Computed values

Q: What does DFT-r2SCAN give for Li3BiS3 [P-31m]?
A: The compression modulus is 44 GPa.

Q: What does DFT-r2SCAN give for ZnGa3ON3 [P1]?
A: The compression modulus is 180 GPa.

Task: estimate the DFT-r2SCAN result for orthorhombic PdGe.
Answer: compression modulus 137 GPa

Experiment gives LaSb (Fm-3m) a bulk modulus of 71.5 GPa (powder, high-pressure X-ray diffraction).
Task: estimate the DFT-r2SCAN result for rock-salt LaSb [Fm-3m].
Answer: compression modulus 55 GPa

Task: estimate the DFT-PBEsol result for Sc6GeSe5 [C2/m].
Answer: compression modulus 87 GPa

Q: What does DFT-r2SCAN give for TmZrN2 [R-3m]?
A: The compression modulus is 228 GPa.

Q: What does DFT-r2SCAN give for YAl [Cmcm]?
A: The compression modulus is 64 GPa.

Task: estimate the r2SCAN+U result for Cu4Mo5O17 [P-1].
Answer: compression modulus 78 GPa

Q: What does r2SCAN+U give for DyFeO3 [Pm-3m]?
A: The compression modulus is 201 GPa.

Task: estimate the DFT-r2SCAN result for orthorhombic Y2W3O12.
Answer: compression modulus 34 GPa

Task: estimate the DFT-r2SCAN result for CaLaZn10 [Pmmm].
Answer: compression modulus 77 GPa

Task: estimate the r2SCAN+rVV10 result for Ce3Th4O14 [C2/m].
Answer: compression modulus 199 GPa

Q: What does DFT-r2SCAN give for CsY(SeO3)2 [Pa-3]?
A: The compression modulus is 37 GPa.

Task: estimate the r2SCAN+rVV10 result for BaSiN2 [Cmce].
Answer: compression modulus 109 GPa

Task: estimate the DFT-r2SCAN result for SrSnTeO6 [P312].
Answer: compression modulus 99 GPa

Task: estimate the DFT-r2SCAN result for RhAg7 [Fm-3m].
Answer: compression modulus 118 GPa